First-principles data

K3MnPu2Se6 (C2/m, monoclinic) by r2SCAN+rVV10 -> cell volume per atom 28.2 Å³/atom
SrZr(PO4)2 (C2/m, monoclinic) by DFT-r2SCAN -> compression modulus 66 GPa
Y2Rh2Cu (C2/c, monoclinic) by DFT-r2SCAN -> absorptive part of the interband relative permittivity at 3 eV 16, absorptive part of the interband relative permittivity at 5 eV 6.8
Bi3Se4 (C2/m, monoclinic) by r2SCAN+rVV10 -> shear modulus G 9.2 GPa, elastic modulus (E) 25.8 GPa, Poisson's coefficient ν 0.40, theoretical density 7.25 g/cm3, bulk modulus −V(∂P/∂V) 41.0 GPa, universal elastic anisotropy index 0.37
Ti4OS8Cl6 (C2/c, monoclinic) by r2SCAN+SOC -> energy separation of the spin-split valence bands 0.00 meV, coefficient α of the SOC-induced valence-band spin splitting 0.00 eV Å, conduction-band spin splitting 0.00 meV, spin-splitting coefficient α for conduction electrons 0.00 eV Å
InHfTe2 (R3m, rhombohedral) by r2SCAN+rVV10 -> size of the Hf NMR quadrupolar coupling CQ 784 MHz, highest Hf NQR frequency 168 MHz
SrCu5As3 (Cmcm, orthorhombic) by DFT-r2SCAN -> minimum Cu–As interatomic distance 2.40 Å, closest Cu–Cu contact distance 2.47 Å, minimum Sr–As interatomic distance 3.18 Å
Sc2Zn2In (P4/mbm, tetragonal) by DFT-r2SCAN -> cell volume per atom 19.3 Å³/atom
NiSiAsP2 (Cm) by DFT-r2SCAN -> Drude plasma frequency 4.37 eV, RMS Fermi velocity 6.21 ×10⁵ m/s, interconnect figure of merit ρλ 16.9 ×10⁻¹⁶ Ω m², lowest plasma frequency ωp 3.57 eV, maximum plasma energy ħω_p 5.07 eV, resistivity scaling figure of merit ρλ for the best axis 13.7 ×10⁻¹⁶ Ω m²
InMoS2 (P63/mmc) by DFT-HSE06 -> calculated Eg (with SOC) 0.00 eV
Li2MnF6 (P-3m1, trigonal) by DFT-HSE06 -> calculated minimum direct energy gap 5.13 eV
LaYCo2Si2 (P4mm, tetragonal) by DFT-r2SCAN -> shear modulus G 44.3 GPa, elastic modulus (E) 110 GPa, Poisson's coefficient ν 0.24, theoretical density 5.89 g/cm3, bulk modulus −V(∂P/∂V) 65.9 GPa, universal elastic anisotropy index 1.9
GdPt2Si (Pnma, orthorhombic) by DFT-r2SCAN -> Drude plasma frequency 2.77 eV, RMS Fermi velocity 3.78 ×10⁵ m/s, interconnect figure of merit ρλ 25.6 ×10⁻¹⁶ Ω m², lowest plasma frequency ωp 2.36 eV, maximum plasma energy ħω_p 3.16 eV, resistivity scaling figure of merit ρλ for the best axis 20.6 ×10⁻¹⁶ Ω m²
Mg2B (P-3m1, trigonal) by DFT-r2SCAN -> formation energy -0.07 eV atom⁻¹
Y2Pt3CuSn4 (P-4m2, tetragonal) by DFT-r2SCAN -> minimum Pt–Sn interatomic distance 2.58 Å, minimum Cu–Sn interatomic distance 2.63 Å, minimum Y–Sn interatomic distance 3.32 Å
C12H12Br2CdN2 (C2/c) by r2SCAN+rVV10 -> occupation n_2p per C atom 2.8, C 2p-band center vs. VBM (occupied states) -4.71 eV, occupation n_4p per Br atom 5.7, Br 4p-band center vs. VBM (occupied states) -0.81 eV
BaTm2NiO5 (Immm, orthorhombic) by r2SCAN+U -> cell volume per atom 13.2 Å³/atom; vs measured: volume = 13.41 Å³/atom (diffraction)
BaNi3V2O8(OH)2 (R-3m, rhombohedral) by r2SCAN+U -> compression modulus 102 GPa
Rb2NaBiCl6 (P21/c) by DFT-HSE06 -> calculated Eg 4.83 eV
Sc6PtAl5 (Cmmm, orthorhombic) by DFT-r2SCAN -> density of states at the Fermi energy 0.54 per eV per atom
Ta2WTe2Se4 (P3m1, trigonal) by r2SCAN+rVV10 -> average Bader charge of Ta 1.65 e, average Bader charge of W 0.71 e, average Bader charge of Te -0.33 e, average Bader charge of Se -0.84 e
BaB2C2 (P4/mbm, tetragonal) by DFT-r2SCAN -> absorptive part of the interband relative permittivity at 3 eV 3.5, absorptive part of the interband relative permittivity at 5 eV 3.6
W2Co9Ni (P4/mmm, tetragonal) by DFT-r2SCAN -> net spin moment 0.00 μ_B/atom
Bi2(SeO4)(TeO3)2 (C2/c) by DFT-HSE06 -> calculated minimum direct energy gap 4.97 eV, calculated Eg (with SOC) 4.50 eV, calculated smallest direct gap including spin–orbit coupling (SOC) 4.58 eV
LiPdIn2 (Fm-3m, cubic) by DFT-r2SCAN -> formation energy -0.52 eV atom⁻¹
Ba2PdAg (Fm-3m, cubic) by DFT-r2SCAN -> absorptive part of the interband relative permittivity at 3 eV 10, absorptive part of the interband relative permittivity at 5 eV 4.8
C12H14N4O3 (P-1, triclinic) by DFT-HSE06 -> calculated Eg 4.85 eV
TiAgIn2 (P4/mmm, tetragonal) by DFT-r2SCAN -> ρλ product along the least favorable axis 29.7 ×10⁻¹⁶ Ω m²
Ca5Sn2N6 (C2/m, monoclinic) by r2SCAN shifted to the HSE06 gap -> calculated absorption onset relative to the band gap 0.13 eV, photon energy at which the direct absorption coefficient reaches 10 μm⁻¹ 3.19 eV, α at 589 nm (direct transitions only) 0.00 per μm, ideal solar conversion efficiency of a 0.5 micron thick PV cell without phonon-assisted absorption 12.7 %
ScFe2BP (I4mm, tetragonal) by DFT-r2SCAN -> mean atoms-in-molecules (AIM) basin volume for Sc 9.9 Å^3, mean atoms-in-molecules (AIM) basin volume for Fe 11.3 Å^3, mean atoms-in-molecules (AIM) basin volume for B 10.5 Å^3, mean atoms-in-molecules (AIM) basin volume for P 17.2 Å^3
SrCrF4 (I4/mcm, tetragonal) by DFT-HSE06 -> calculated minimum direct energy gap 4.97 eV
LiSc3Pu3S8 (R-3m, rhombohedral) by DFT-r2SCAN -> energy above hull (E_hull) 49 meV/atom, cohesive energy 5.24 eV atom⁻¹, theoretical density 6.00 g/cm3, formation enthalpy with spin-orbit coupling -2.086 eV atom⁻¹